orthorhombic barium orthostannate (Ba2SnO4) (space group Pbam) (keeping the Ba2PtO4 lattice) was studied in HSE06 hybrid DFT, where its calculated band gap equals 3.82 eV.
Within DFT (PBEsol), VWPt2 (space group Cmmm) is found to have a calculated band gap of 0.00 eV.
Within r2SCANh, Pb2CdSn2S5 (space group R-3m) (+0.75% biaxial strain in the (0001) plane) is found to have a calculated band gap of 0.79 eV.
InGa3N2As2 (space group P3m1) was studied in HSE06 hybrid DFT, where its calculated band gap equals 0.00 eV.
Within HISS+SOC, monoclinic MgCu2SiS3Se (space group Cm) is found to have a calculated band gap of 3.32 eV.
GaAl2N3 (space group Immm) (-1.5% biaxial strain in the (010) plane) was studied in HSEsol, where its calculated band gap equals 4.10 eV. As measured, GaAl2N3 (alloy, P63mc) has a band gap of 4.87 eV (film, optical transmittance and reflectance).
Cs2TeBr6 (space group I4/mmm) was studied in GW (G0W0@r2SCAN), where its calculated band gap equals 3.69 eV. Measurements on Cs2TeBr6 (Fm-3m) find an optical gap of 2.68 eV (powder, UV-visible absorption).
Within HLE17, α-silver gallium oxide (space group R-3m) (at a pressure of 10 GPa) is found to have a calculated band gap of 1.62 eV. Measurements on AgGaO2 (α, R-3m) at ambient pressure find a band gap of 2.4 eV.
Within HSE06 hybrid DFT, tetragonal MgZn2O3 (magnesium zinc oxide) (space group I-4m2) ((110) plane strained biaxially by -0.75%) is found to have a calculated band gap of 3.17 eV. When MgZn2O3 (alloy, P63mc) is measured, the band gap is 3.99 eV (film, optical transmission).
cubic intermetallic MgYPdAu (space group F-43m) was studied in M06-SX, where its calculated band gap equals 0.00 eV.
Within HSE06 hybrid DFT, TaMo5 (space group P2/m) (+2% uniaxial strain along [100]) is found to have a calculated band gap of 0.00 eV.
Within DFT-LDA, monoclinic intermetallic Rh3NiGa2 (space group P2/m) (keeping the Rh3PtGa2 lattice) is found to have a calculated band gap of 0.00 eV.
Within WC, Al3BN2P2 (space group P-4m2) (+0.8% biaxial strain in the (001) plane) is found to have a calculated band gap of 0.44 eV.
Within DFT-LDA, rhombohedral ordered CdS0.8Se0.2 (space group R3m) is found to have a calculated band gap of 0.55 eV.
Within DFT-LDA, orthorhombic Zr2CN (space group Pmmn) is found to have a calculated band gap of 0.00 eV.
Within HSE12s, Sn2GeSi (space group P3m1) is found to have a calculated band gap of 0.00 eV.
cubic ordered Mg0.75Hg0.25S (space group P-43m) (uniaxially strained by -2.25% along [001], zero transverse strain) was studied in HSE06 hybrid DFT, where its calculated band gap equals 2.92 eV.
Within HISS, rhombohedral Al5PBi2Sb2 (space group R3m) ((0001) plane strained biaxially by -0.8%) is found to have a calculated band gap of 0.82 eV.
Within MS1, Ti2CSi (space group Pmn21) is found to have a calculated band gap of 0.00 eV.
Within HSE06 hybrid DFT, rhombohedral intermetallic YNb3Al8 (space group R3m) is found to have a calculated band gap of 0.00 eV.
Within DD-r2SCANH, Ca2Ge2Te3Se (space group Pm) is found to have a calculated band gap of 2.11 eV.
Within AM05, SrRhP (space group P-6m2) is found to have a calculated band gap of 0.00 eV.
monoclinic RbTaSCl4 (space group C2) was studied in r2SCAN50, where its calculated band gap equals 6.22 eV.
CdHg3Se4 (space group Cm) was studied in TASK, where its calculated band gap equals 0.22 eV.
rhombohedral VRuCoSi3 (vanadium ruthenium cobalt silicide) (space group R3m) (at a pressure of 3 GPa) was studied in HSE06 hybrid DFT, where its calculated band gap equals 0.00 eV.
cubic intermetallic MgTiCu4 (space group F-43m) was studied in HSE06 hybrid DFT, where its calculated band gap equals 0.00 eV.
Hg2Br3I (space group Pmm2) was studied in HISS, where its calculated band gap equals 2.36 eV.
Within vdW-DF2, tetragonal intermetallic MnCoZn4 (space group P4/mmm) (uniaxially strained by -3% along [100], zero transverse strain) is found to have a calculated band gap of 0.00 eV.
chalcopyrite magnesium germanium phosphide (+1.5% [100]/[001] shear strain) was studied in MS1, where its calculated band gap equals 1.98 eV. As measured, unstrained MgGeP2 (sphalerite, F-43m) has a band gap of 2.0 eV.
Within r2SCAN+D3(BJ), orthorhombic CaYC4 (calcium yttrium carbide) (space group Cmmm) is found to have a calculated band gap of 0.00 eV.
monoclinic RbSnInBr4Cl2 (space group C2) (-2.4% (001) biaxial strain, out-of-plane dimension fixed) was studied in DFT-LDA, where its calculated band gap equals 1.75 eV.
Within MS-PBEl, rhombohedral VFeF6 (vanadium iron fluoride) (space group R-3) ((0001) plane strained biaxially by +1%) is found to have a calculated band gap of 0.00 eV.